DFT results

wolframite-type ScNbO4 by HISS → calculated width of the largest electronic gap close to EF 5.968 eV, calculated HOMO-LUMO energy gap ΔEHL 5.968 eV [experiment: band gap = 4.8 eV (monoclinic wolframite-type, powder, UV-vis diffuse reflectance)]
monoclinic Ag2CO3, point defect Se_{C}, 25% Se by SCAN → calculated width of the largest electronic gap close to EF 1.016 eV, calculated HOMO-LUMO energy gap ΔEHL 1.016 eV [experiment: undoped Ag2CO3 (monoclinic, P21/m): band gap = 2.5 eV]
thortveitite-type Y2Si2O7, point defect Pb_{Si}, 1 in 6 by HSE → calculated width of the largest electronic gap close to EF 4.749 eV, calculated HOMO-LUMO energy gap ΔEHL 4.749 eV
MgGa2GeN4 in I-42m, #121, point defect S_{N}, 25% S by r²SCAN (remark: doubtful: the cells may differ in a second way, such as a distortion that only some of them made, so their differences needn't come from the stated change) → calculated width of the largest electronic gap close to EF 1.132 eV
CdI2-type SnSe2, point defect Mo_{Sn}, 1 in 9 by HSE → calculated width of the largest electronic gap close to EF 0.249 eV, calculated HOMO-LUMO energy gap ΔEHL 0.000 eV [experiment: undoped SnSe2 (CdI2 type (C6), P-3m1): band gap = 1.0 eV (indirect)]
CaY2ZrO6 in R3, Cd substituting for Y (site 2 of 2), 1 in 8 by r2SCAN+rVV10 → calculated width of the largest electronic gap close to EF 4.680 eV, calculated HOMO-LUMO energy gap ΔEHL 0.000 eV
In3Ga2AlSb6 in P-4m2, #115 by HSE → calculated width of the largest electronic gap close to EF 0.568 eV, calculated HOMO-LUMO energy gap ΔEHL 0.568 eV
Cd4HgTe5 in Cm, #8, point defect V_{Te}^0 (site 4 of 5), 30-atom cell by r²SCAN → calculated width of the largest electronic gap close to EF 1.272 eV, calculated HOMO-LUMO energy gap ΔEHL 1.272 eV [experiment: undoped Cd4HgTe5 (alloy, F-43m): band gap = 1.05 eV (300 K, optical transmission)]
NaCaLaF6 in P3, #143, point defect V_{F}^0 (next to 1 Ca, 8 F, 2 La and 1 Na), 27-atom cell by HSE → calculated width of the largest electronic gap close to EF 6.466 eV, calculated HOMO-LUMO energy gap ΔEHL 1.682 eV, M_tot per cell 1 Bohr magnetons, maximum local spin moment 0.066 Bohr magnetons
Ni2GeO4 in I41/amd, Si substituting for Ge, 1 in 4 by HSE → calculated width of the largest electronic gap close to EF 4.016 eV, calculated HOMO-LUMO energy gap ΔEHL 4.016 eV, M_tot per cell 16 Bohr magnetons, maximum local spin moment 1.712 Bohr magnetons
KCu2BiCl6 in P-1, #2, point defect Ar_{i}^0, 30-atom cell by HSE → calculated width of the largest electronic gap close to EF 3.098 eV, calculated HOMO-LUMO energy gap ΔEHL 3.098 eV
MgMn2P2O8F2 in P-1, #2 by DD-RSH-CAM → calculated width of the largest electronic gap close to EF 5.405 eV, calculated HOMO-LUMO energy gap ΔEHL 5.405 eV, maximum local spin moment 3.638 Bohr magnetons